[PBEsol] Ba3ZrPb2O9 (space group P-3m1, trigonal): mean electron effective mass = 0.21 electron masses
[PBEsol] Ta3Au (space group Pm-3n, cubic), in the V3Au lattice: density of states within about 0.2 eV of the Fermi level = 0.961 states/eV per atom
[HSE06] Sn3HfO8 (space group Cmmm, orthorhombic), in the Sn3GeO8 lattice: calculated band gap = 4.0 eV
[r²SCAN] ordered Ta1.5Nb0.5O5 (space group Cm, monoclinic), (100) in-plane biaxial strain of +1.5%: calculated band gap = 2.3 eV
[HSE06@PBE] CO2 (space group Pna21): calculated band gap = 9.8 eV
[PBE] MgNi2AgGe2 (space group Pmn21, orthorhombic), sheared by +1.12% between the [100] and [010] axes: density of states within about 0.4 eV of the Fermi level = 0.407 states/eV per atom, energy relative to the unstrained cell = 0.089 meV/atom, shear stress = 0.140 GPa
[RPBE] GeSb2SeTe3, two-dimensional (2D) nanosheet, isotropic in-plane strain of -2.4%: mean electron effective mass = 0.24 electron masses
[PET-OMat-S (machine-learned potential)] PbSiGe2 (space group R3m, rhombohedral): lowest optical phonon at the zone centre (negative if imaginary) = 41.68 cm⁻¹
[PET-OMAD-S (machine-learned potential)] LiPtAl2 (space group Fm-3m, cubic): lowest optical phonon at the zone centre (negative if imaginary) = 191.5 cm⁻¹
[PBE] PbSb (space group Fm-3m, cubic): calculated band gap = 0.0 eV [observed: PbSb (phase not stated): band gap = 0 eV (a metal, no gap)]
[PBE] hcp yttrium: density = 4.513 g/cm³, mean distance to the nearest neighbour = 3.530 Å, lattice constant a = 3.653 Å, lattice constant c = 5.662 Å, mean distance from the Y site to its 12 nearest neighbours = 3.591 Å [observed: density = 4.47 g/cm³ (hcp, 298 K), a = 3.645, c = 5.731 Å (α, hcp, 298 K)]
[PBE] AlInMnNi (space group P4/mmm, tetragonal), (001) in-plane biaxial strain of +1%: density of states within about 0.2 eV of the Fermi level = 0.572 states/eV per atom, spin polarisation near the Fermi level = -1.18 %, largest spin moment on one atom = 2.846 μB, energy relative to the unstrained cell = 0.988 meV/atom, mean in-plane stress, positive in tension = 1.115 GPa
[TPSS] Sr2SnTiO6 (space group P4/mmm, tetragonal): calculated band gap = 2.0 eV
[PBEsol] ordered Sn1.5Ge0.5SiN4 (space group Pm, monoclinic), +1.5% (010) biaxial strain, out-of-plane dimension fixed: energy relative to the unstrained cell = 6.255 meV/atom, mean in-plane stress, positive in tension = 5.085 GPa
[r²SCAN] InAlO3 (space group R3c, rhombohedral): volume = 10 Å³ per atom
[PBEsol+D3(BJ)] AgAlH4 (space group I41/a, tetragonal), in the NaAlH4 lattice (remark: without LO-TO splitting): highest zone-center phonon frequency = 1517 cm⁻¹
[revPBE+D3(BJ)] AuIn (space group P4/mmm, tetragonal), +3% uniaxial strain parallel to [001] (remark: without LO-TO splitting): highest zone-center phonon frequency = 107 cm⁻¹
[r²SCAN] Nb2O5 (niobium pentoxide) (space group I4/mmm, tetragonal): calculated smallest direct gap = 1.448 eV [observed: Nb2O5 (orthorhombic, Pbam): band gap = 3.5 eV]
[r²SCAN+rVV10] MnFe6Co (space group P4/mmm, tetragonal), P4/mmm chemical order, 100% hetero-pairs: net magnetic moment = 2.6 μB per atom
[LDA (VWN)] CdSnS2 (space group R3m): calculated band gap = 0.8 eV
[MACE-MPA-0 (machine-learned potential)] L12 NbIr3: bulk modulus = 375 GPa
[r²SCAN] NiWO4 (nickel tungstate) (space group P2/c, monoclinic): net magnetic moment = 0.3 μB per atom
[PBEsol] CsTe2S6 (space group R-3m): density of states within about 0.4 eV of the Fermi level = 0.524 states/eV per atom
[GW (G0W0 from PBEsol)] LaNbO4 (space group P-4m2): calculated smallest direct gap = 3.281 eV [observed: LaNbO4 (C2/c): optical gap = 4.35 eV (from a fit that allows for excitons, at an unstated temperature, by diffuse reflectance, on a powder)]